Computed values

Crystal	Space group	Case	Functional	Remark	Highest zone-center phonon frequency [cm⁻¹]	measured
AuMgPtSc	P4mm, no. 99	-	GGA-PBEsol	without LO-TO splitting	298	-
Cd2STe2Zn	I-4m2, no. 119	-	GGA-PBEsol	without LO-TO splitting	245	-
CdInSc2	Fm-3m, no. 225	-	GGA-PBEsol	without LO-TO splitting	204	-
BiO5V	C2/c, no. 15	(001) in-plane biaxial strain of -0.75%	GGA-PBEsol	without LO-TO splitting	883	-
BrCdSb	P2_1/m, no. 11	-	rVV10	without LO-TO splitting	176	-
CoIr3Sb4Te4	R3, no. 146	(0001) in-plane biaxial strain of +2.4%	GGA-PBEsol	without LO-TO splitting	222	-
scheelite-type scandium orthovanadate	I4_1/a, no. 88	ε_biax = +1.5% in the (001) plane, all other strains zero	GGA-PBEsol	without LO-TO splitting	802	unstrained ScVO4 (I41/a): highest zone-centre phonon = 826.1 cm⁻¹ (powder, Raman)
CaCo2Pb2Sc	P-3m1, no. 164	-	HSE	without LO-TO splitting	236	-
Mg3O5Zn2	C2/m, no. 12	-	GGA-PBEsol	without LO-TO splitting	548	-
BaPRu2Si	I4mm, no. 107	-	PET-OMat-S (machine-learned potential)	without LO-TO splitting	382	-
Pb3ZnSe4	Amm2	-	PET-OMat-S (machine-learned potential)	without LO-TO splitting	160	-
Ge6SiSn	P3m1, no. 156	at a pressure of 1 GPa	N12	without LO-TO splitting	367	-
GaLaOTe2	Pca2_1, no. 29	-	SevenNet-l3i5 (machine-learned potential)	without LO-TO splitting	442	-
AgI6LaRb2	P-3m1, no. 164	-	PET-MAD-S 1.6 (machine-learned potential)	without LO-TO splitting	149	-
In4N4SZn	R3m, no. 160	(0001) in-plane biaxial strain of -1%	r²SCAN	without LO-TO splitting	608	-
BeCdGe2P4	I-4, no. 82	-	r²SCAN	without LO-TO splitting	520	-
Pb3S3SeZn	R3m, no. 160	-	GGA-PBEsol	without LO-TO splitting	243	-
YTi2InC	P4/mmm	-	GGA-PBEsol	without LO-TO splitting	604	-
PdTa4	Fmmm, no. 69	-	HSE	without LO-TO splitting	181	-
AlAs2In2Sb	P3m1, no. 156	-	GGA-PBEsol	without LO-TO splitting	307	-
As2CsMg4P	P4/mmm, no. 123	(100) in-plane biaxial strain of +2%	MACE-MPA-0 (machine-learned potential)	without LO-TO splitting	281	-
Mg2Pb3S3Se2	R-3m, no. 166	(10-10) in-plane biaxial strain of +2%	HISS	without LO-TO splitting	312	-
Au3Ca2Si	Pmm2, no. 25	-	GGA-PBEsol	without LO-TO splitting	332	-
Cd3Hg2MgS6	P3m1, no. 156	-	r²SCAN	without LO-TO splitting	365	-
CsF6RbSn2	Amm2, no. 38	-	GGA-PBEsol	without LO-TO splitting	476	-
MgCu2SiS2Se2	Fmm2	-	r²SCAN	without LO-TO splitting	467	-
silicon(IV) oxide	Ibam, no. 72	at a pressure of 6 GPa	HSE06+D3(BJ)	without LO-TO splitting	1085	SiO2 (rutile (stishovite), P42/mnm) at ambient pressure: highest zone-centre phonon = 967 cm⁻¹ (Raman scattering)
Ge2MoNi2Pd	P4mm, no. 99	-0.5% uniaxial strain parallel to [001]	SevenNet-l3i5 (machine-learned potential)	without LO-TO splitting	280	-
Sn3Si11	R3m	-	GGA-PBEsol	without LO-TO splitting	475	-
LaMg4Zn3	P4/mmm, no. 123	-	PET-MAD-S 1.6 (machine-learned potential)	without LO-TO splitting	263	-
β-tellurium(VI) oxide	-	at a pressure of 2 GPa	PET-OMAD-S (machine-learned potential)	without LO-TO splitting	741	-
Br6CsLi4Rb	C2/m, no. 12	-	GGA-PBEsol	without LO-TO splitting	327	-